DFT results

formula; space group; system; theory; remark; result; measured
alpha-Ga2O3; R-3c; under an applied pressure of 3 GPa; GGA-PBE; -; volume 9.9 Å³/atom; Ga2O3 (C2/m) at ambient pressure: volume 10.44 Å³/atom (273 K, diffraction)
rhombohedral Al4C3; -; (0001) plane strained biaxially by +4.5%; PET-MAD-S 1.6+D3(BJ) (machine-learned potential); -; "energy relative to the unstrained cell 53.29 meV/atom; mean in-plane stress, positive in tension 15.29 GPa"; -
HfZrO4; P-4m2; uniaxial strain ε = +2% along [110]; GGA-PBE; doubtful; hole mass (harmonic mean over directions) 1.504 m_e; -
V3Ga; P6_3/mmc; -; GGA-PBE; -; formation energy -0.09 eV/atom; -
wurtzite SiGe; P6_3mc; -; GFN1-xTB (tight binding); -; theoretical smallest direct gap 1.042 eV; -
In10GaSn; C2; (001) plane strained biaxially by +1.2%; GGA-PBE; -; "longest distance from Ga to its first shell of neighbours 3.460 Å; strain normal to the (001) plane -1.983 %"; -
hexagonal GeO2; -; -; GLLB-SC; -; theoretical smallest direct gap 6.052 eV; band gap 6.6 eV (hexagonal, quartz type)
Hf3N4; I-43d; +2.4% biaxial strain in (001), no Poisson relaxation; GGA-PBEsol; -; mean in-plane stress, positive in tension 7.198 GPa; -
W2MoTaS8; P-6m2; -; PBE+D3(BJ); -; volume 17.7 Å³/atom; -
SnPbGe2; P-4m2; -; PBE+D3(BJ); -; theoretical band gap 0.00 eV; -
InBSb2; P3m1; under an applied pressure of 3 GPa; GGA-PBE; -; theoretical band gap 0.00 eV; -
RuCo4Ni2; Cm; (010) plane strained biaxially by +1.6%; LDA; -; magnetic moment 0.98 μB/atom; -
Ge4S2SeTe; Pm; -; optB88-vdW; -; volume 25.4 Å³/atom; -
BaMgF2Br2; Cm; on the lattice of BaMgF2Cl2; r²SCAN; -; "mean distance to the nearest neighbour 2.270 Å; mean distance from the Br site to its first shell of neighbours 2.557 Å"; -
Sr2ZnN2; I4/mmm; (100) plane strained biaxially by -2%; LDA; -; theoretical band gap 0.61 eV; -
Pb2ZrNbO6; Fm-3m; +1.5% shear strain between [110] and [001]; MACE-MPA-0 (machine-learned potential); -; "energy relative to the unstrained cell -19.12 meV/atom; shear stress 0.326 GPa"; -
Cd2SSe; Pmc2_1; Pmc21 ordering, 25% unlike pairs; SCAN; doubtful: it includes the strain energy of another functional's geometry; energy relative to the Pm order 2.249 meV/atom; -
HfV2Si6; C222; -; LAK; doubtful: it includes the strain energy of another functional's geometry; formation energy -0.31 eV/atom; -
layered perovskite Sr2RuO4; I4/mmm; -4.5% biaxial strain in the (001) plane, other dimensions held; GGA-PBEsol; -; "mean distance to the nearest neighbour 2.057 Å; shortest distance from Sr to its first shell of neighbours 2.383 Å; longest distance from Sr to its first shell of neighbours 2.630 Å"; -
Ge2Sn3Si3; R3m; -; GGA-PBE; -; density of states at the Fermi level 0.037 states/eV per atom; -
Ta3NbS8; -; two-dimensional crystal; GGA-PBEsol; -; lowest optical phonon at the zone centre (negative if imaginary) 87.05 cm⁻¹; -
AlSb; Cm; P1 starting geometry; GGA-PBEsol; -; volume 23.0 Å³/atom; AlSb (F-43m): volume 28.86 Å³/atom (diffraction)
PtAs2; C2/c; -; GGA-PBE; -; formation energy -0.30 eV/atom; PtAs2 (Pa-3): formation enthalpy -175.7 kJ/mol, or -0.6071 eV/atom (powder, 298 K, torsion effusion decomposition pressures)
Pb3SSeTe; I4mm; -; PET-OMat-S (machine-learned potential); -; formation energy -0.48 eV/atom; -